DFT results

| Formula | Space group | Case | Theory | Result | measured |
|---|---|---|---|---|---|
| Na3Mn2Co2P4 (sodium manganese cobalt phosphide) | I4mm | - | r2SCAN meta-GGA | net spin moment 0.13 μ_B/atom | - |
| PdICl | Pc | - | DD-r2SCANH with spin-orbit coupling | Eg^dir − Eg (DD-r2SCANH) 0.37 eV | - |
| high-temperature hexagonal BaAl2O4 | - | - | r2SCAN meta-GGA | shear modulus G 40.1 GPa; Young's modulus E 105 GPa | - |
| Ag3AuTe2 (silver gold telluride) | Pc | - | HSE06 hybrid DFT | calculated band gap Eg 0.81 eV | Ag3AuTe2 (cubic petzite, I4132): band gap 0.58 eV (powder, 300 K, UV-Vis-NIR diffuse reflectance) |
| AlBO3 | C2/c | nonmagnetic calculation | DFT (PBE) | calculated band gap Eg 6.19 eV | - |
| YNbN2I2 | P2/c | - | HSE06 hybrid DFT | calculated minimum direct energy gap 2.21 eV | - |
| CsPt2O3 (cesium platinum oxide) | P-3m1 | - | GLLB-SC | calculated bandgap Eg from the GLLB-SC potential 1.95 eV | - |
| Cu3Be2B2S7 | C2 | - | DFT (PBE) | shear modulus G 53 GPa; Young's modulus E 135 GPa | - |
| Na2LiPt3 intermetallic | P63/mmc | - | DFT (PBE) | mass density 9.91 g/cc; energy relative to competing phases -27 meV atom⁻¹; cohesive energy per atom 3.81 eV per atom; total density of states (TDOS) at EF 0.26 per eV per atom | - |
| ZrRhAs | F-43m | - | mBJ | mBJ-calculated energy gap Eg 1.39 eV | - |
| RhIr2Te3Cl3 | Cmc21 | - | r2SCAN+D4 | net spin moment 0.00 μ_B/atom | - |
| TeI6 | P21/m | - | r2SCAN+rVV10 | heat of formation 0.04 eV per atom | - |
| antiperovskite K3OI | - | - | DFT (PBE) | heat of formation -1.25 eV per atom | - |
| GaNbO4 (gallium niobium oxide) | C2/m | - | DFT (PBE) | calculated minimum direct energy gap 3.81 eV | - |
| BaSrCaN2 (barium strontium calcium nitride) | P3m1 | - | r2SCAN meta-GGA | heat of formation -0.63 eV per atom | - |
| Ca(ClO2)2 | Ccce | - | r2SCAN meta-GGA | mass density 2.83 g/cc; energy relative to competing phases 262 meV atom⁻¹; cohesive energy per atom 3.22 eV per atom | Ca(ClO2)2 (phase not stated): density 2.65 g/cm³ (293 K) |
| L10 VPt | - | - | DFT (PBE) | mass density 14.31 g/cc; energy relative to competing phases -55 meV atom⁻¹; cohesive energy per atom 6.02 eV per atom; total density of states (TDOS) at EF 0.66 per eV per atom | - |
| Zr3Mn2Si3 (zirconium manganese silicide) | Cmcm | transition: Néel | DFT (PBE) | magnetic disordering energy 37 meV per spin; proportion of spin magnitude preserved under magnetic disorder 100 %; pressure difference Δp (magnetically disordered minus ordered) 0.1 GPa | - |
| VO2 (vanadium oxide) | P-62c | - | r2SCAN+U | heat of formation -2.38 eV per atom | VO2 (monoclinic, P21/c): formation enthalpy -2.466 eV/atom (298 K) |
| BeV2SiO8 | C2 | - | r2SCAN meta-GGA | heat of formation -2.67 eV per atom | - |
| Fe12Sn3Sb | P-6m2 | - | r2SCAN meta-GGA | heat of formation 0.07 eV per atom | - |
| half-Heusler TiRhSn | - | - | DFT (PBE) | mass density 7.59 g/cc; energy relative to competing phases 56 meV atom⁻¹; cohesive energy per atom 5.27 eV per atom; total density of states (TDOS) at EF 1.77 per eV per atom | - |
| LiF (lithium fluoride) | P-6m2 | - | r2SCAN meta-GGA | average volume per atom 8.0 Å3/atom | LiF (Fm-3m): volume 8.17 Å³/atom (diffraction) |
| Ac4NiMn3O12 | R-3 | double counting: following, kelvin: 600 | PBEsol+DMFT at 600 K | magnetic-ion character at the poorer band edge in DMFT, set to 0 if gapless or if a wide band determines the gap 9 % | - |